DFT results

CsLaTeCl2 in Cmcm | r²SCAN+rVV10 | cell volume per atom 39 Å3/atom
Ac6OsO12 in R-3 | DFT (r2SCAN) | cell volume per atom 18 Å3/atom
BaSc(BO3)2 in R-3 | DFT (r2SCAN) | cell volume per atom 13 Å3/atom
NaInSn2Br8 in P2/m | r²SCAN+rVV10 | cell volume per atom 32 Å3/atom
Mg2As2O5 in P-1 | DFT (r2SCAN) | cell volume per atom 13 Å3/atom
Sc3GaAl2 in P4/mmm | DFT (r2SCAN) | cell volume per atom 19 Å3/atom
Mn2NiAl3 in P4/mmm | DFT (r2SCAN) | cell volume per atom 13 Å3/atom
Sr2SmPaO6 in P21/c | DFT (r2SCAN) | cell volume per atom 16 Å3/atom
SrPt3As in P4mm | DFT (r2SCAN) | cell volume per atom 19 Å3/atom
Ni6Ge2As in P-62m | DFT (r2SCAN) | cell volume per atom 12 Å3/atom
Cs2HgI2Br2 in P21/m | r²SCAN+rVV10 | cell volume per atom 43 Å3/atom
Ca2ScHfBi4 in P2/m | r²SCAN+rVV10 | cell volume per atom 30 Å3/atom
Zr5Co2Cu in I4/mcm | DFT (r2SCAN) | cell volume per atom 18 Å3/atom
Ba2RhZrO6 in Fm-3m | DFT (r2SCAN) | cell volume per atom 14 Å3/atom
Eu6TeO12 in R-3 | DFT (r2SCAN) | cell volume per atom 14 Å3/atom
Cs4K3BaCl8 in R-3m | r²SCAN+rVV10 | cell volume per atom 36 Å3/atom
VPd3Pt3 in P63/m | DFT (r2SCAN) | cell volume per atom 15 Å3/atom
NpPN in Cmcm | DFT (r2SCAN) | cell volume per atom 16 Å3/atom
Ra2CdMoO6 in Fm-3m | DFT (r2SCAN) | cell volume per atom 15 Å3/atom
WCo5 in P-62m | DFT (r2SCAN) | cell volume per atom 11 Å3/atom
Ce2PuO4Te in P4/mmm | r²SCAN+U | cell volume per atom 18 Å3/atom
Y3PdGa3 in C2/m | DFT (r2SCAN) | cell volume per atom 22 Å3/atom
Au3BiSb in P-1 | DFT (r2SCAN) | cell volume per atom 23 Å3/atom
CaCO3 in P21 | DFT (r2SCAN) | cell volume per atom 12 Å3/atom; vs measured: CaCO3 (R-3c): volume 12.27 Å³/atom (diffraction)